Calculated properties

With GGA-PBEsol, we obtain for K4HgAs2 (R-3m) a hole effective mass (harmonic mean over directions) of 1.889 m_0.

With GGA-PBEsol, we obtain for bismuth ferrite (R3c) (under biaxial strain of -0.5% in the (0001) plane) (remark: not the ground state) a V/N of 11.5 Å3/atom. As measured, unstrained BiFeO3 (R3c) has a volume of 12.47 Å³/atom (295 K, diffraction).

Calculations on TiVSi2 (Pmmm) with PET-MAD-S 1.6 (machine-learned potential) yield a heat of formation of -0.41 eV per atom.

Calculations on CdMnGeO4 (Imma) with MACE-MPA-0 (machine-learned potential) yield a polycrystalline shear modulus in the Voigt-Reuss-Hill approximation of 49.80 GPa and a modulus of elasticity (Hill average) of 132.5 GPa.

Calculations on spinel tricobalt tetrasulfide with PET-OMat-S (machine-learned potential) yield a V/N of 14.3 Å3/atom. Experimentally, it has a volume of 14.91 Å³/atom (diffraction).

Calculations on silica (P3121) (under biaxial strain of +2.4% in the (0001) plane) with non-SCC DFTB (tight binding) yield an E_strain of 3.243 meV per atom and a mean biaxial stress (tension positive) of 1.671 GPa.

With PET-MAD-S 1.6 (machine-learned potential), we obtain for WNbC (R3m) (remark: without LO-TO splitting) a highest phonon wavenumber at q = 0 (without LO–TO splitting) of 626 1/cm.

Calculations on Na2Li2TeSe (R3m) with GW (G0W0 from PBE) yield a theoretical direct band gap of 3.616 eV.